crystal & space group & theory & formation energy [eV/atom] & experimental value \\
\hline
tetragonal ZnLaPO & P4/nmm, no. 129 & r²SCAN+rVV10 & -2.11 & - \\
orthorhombic GaIn$_{3}$Br$_{4}$ & Pmma, no. 51 & r²SCAN+rVV10 & -0.70 & - \\
tetragonal Li$_{2}$CN$_{2}$ & I4/mmm, no. 139 & DFT-PBE & -0.68 & - \\
monoclinic BiO$_{2}$ & C2/c, no. 15 & r²SCAN+D4 & -1.13 & - \\
triclinic Lu$_{2}$SCl$_{4}$ & P$\bar{1}$, no. 2 & DFT-PBE & -2.14 & - \\
orthorhombic OsRb$_{2}$O$_{4}$ & Cmc2$_{1}$, no. 36 & DFT-r2SCAN & -1.56 & - \\
rhombohedral Rh$_{3}$ScLa$_{2}$ & R$\bar{3}$m, no. 166 & DFT-PBE & -0.72 & - \\
cubic La$_{3}$Se$_{4}$ & I$\bar{4}$3d, no. 220 & DFT-PBE & -2.02 & formation enthalpy = -1340 kJ/mol (298 K) \\
monoclinic CrNaH$_{4}$ & P2$_{1}$/c, no. 14 & DFT-r2SCAN & -0.10 & - \\
LuBi2O4I & P4/mmm & DFT-r2SCAN & -2.06 & - \\
ε-Ti$_{2}$N & - & DFT-PBE & -1.32 & formation enthalpy = -397.4 kJ/mol (handbook value quoted as experimental) \\
trigonal U$_{2}$ON$_{2}$ & P3m1, no. 156 & DFT-r2SCAN & -2.18 & - \\
monoclinic AlSrF$_{5}$ & C2/c, no. 15 & DFT-r2SCAN & -4.01 & - \\
orthorhombic MoAlFeO$_{4}$ & Imma, no. 74 & r²SCAN+U & -2.31 & - \\
orthorhombic TiGeSi & Fdd2, no. 43 & DFT-r2SCAN & -0.43 & - \\
orthorhombic PdK$_{2}$Te$_{2}$ & Immm, no. 71 & DFT-PBEsol & -0.79 & - \\
monoclinic MoWF$_{6}$ & P2/c, no. 13 & r²SCAN+U & -2.65 & - \\
orthorhombic TcFeO$_{3}$ & Pnma, no. 62 & r²SCAN+U & -1.62 & - \\
monoclinic Fe$_{2}$CaS$_{4}$ & C2/c, no. 15 & DFT-r2SCAN & -1.01 & - \\
orthorhombic GaNaK$_{2}$As$_{2}$ & Ibam, no. 72 & rev-vdW-DF2 & -0.54 & - \\
FeSi-type OsSi & - & DFT-PBE & -0.35 & formation enthalpy = -65.2 kJ/mol (298 K) \\
orthorhombic Li$_{4}$GeSe$_{4}$ & I222, no. 23 & HSEsol & -1.06 & - \\
orthorhombic MnWSi & Cmcm, no. 63 & DFT-r2SCAN & -0.26 & - \\
fenaksite (FeNaKSi$_{4}$O$_{10}$) & - & r²SCAN+U & -2.80 & - \\